First-principles data

crystal; space group; functional; remark; ω_max(Γ) [cm^-1]; lab value
cubic HgTe; #216; PBE+D3; without LO-TO splitting; 108; HgTe (zinc blende, F-43m): highest zone-centre phonon 116 cm⁻¹ (film, 1.5 K, resonant Raman scattering)